Simulation summary

LiMnF3 in No. 198 / DFT (PBEsol) (remark: not the ground state) / volume per atom: 11.3 Å³/atom
CsSnClI2 in Pmmm, -0.5% uniaxial strain along [010] / revPBE / conduction-band effective mass: 0.80 m_0
La3LuO6 in No. 8 / HSE06@PBE / calculated minimum direct energy gap: 5.854 eV
M-YTaO4 / DFT (PBE) / heat of formation: -3.25 eV per atom [experiment: formation enthalpy = -2067 kJ/mol, or -3.571 eV/atom (powder, 298 K, oxide melt solution calorimetry)]
Hf2ZrNbO8 in No. 65 / DFT (PBEsol) / volume per atom: 12.3 Å³/atom
Au in No. 229 / DFT (PBEsol) / volume per atom: 17.1 Å³/atom [experiment: Au (Fm-3m): volume = 16.88 Å³/atom (293 K, diffraction)]
Y2CoO4 in No. 139 / DFT (PBE) / heat of formation: -2.57 eV per atom
ZnHgTe2 in P4/mmm / DFT (PBEsol) / bulk elastic modulus: 62 GPa
Hf2Zr2Ti3N7 in No. 160, -0.75% (0001) biaxial strain / DFT-LDA / out-of-plane strain ε⊥ for the (0001) orientation: 0.628 %
SiC in P3m1 / DFT (PBE) (remark: without LO-TO splitting) / highest Γ-point phonon frequency: 888 1/cm [experiment: SiC (3-layer polytype, F-43m): highest zone-centre phonon = 795 cm⁻¹ (Raman)]
Ti4AlN5 in No. 166 / DFT (PBE) / N(E) within ~0.2 eV of EF: 0.322 states/eV per atom
shandite Co3Sn2S2, +0.5% (0001) biaxial strain / DFT (PBE) / lattice parameter a: 5.415 angstrom / c: 13.13 angstrom / volumetric mass density: 7.148 g cm⁻³ / average distance from each atom to its closest neighbor: 2.318 angstrom / smallest first-neighbour distance of tin: 2.689 angstrom / maximum first-shell Sn–neighbour separation r_max: 2.877 angstrom [experiment: unstrained Co3Sn2S2 (rhombohedral, R-3m): a = 5.359 Å (110 K), density = 7.29 g/cm³ (123 K, calculated from X-ray cell)]
half-Heusler MgAuSn / PW91 / N(E) within ~0.2 eV of EF: 0.343 states/eV per atom / avg. Fermi velocity vF: 9.951 10⁵ m/s
MgPb in Pmma, +3% biaxial strain in the (001) plane, other dimensions held / r2SCAN meta-GGA / calculated electronic band gap: 0.00 eV
PtSn4 in No. 68 / DFT-LDA / volume per atom: 22.9 Å³/atom [experiment: volume = 23.39 Å³/atom (diffraction)]
K3Sb in P63/mmc / PET-OMAD-S (machine-learned potential) / volume per atom: 41.7 Å³/atom [experiment: volume = 42.02 Å³/atom (diffraction)]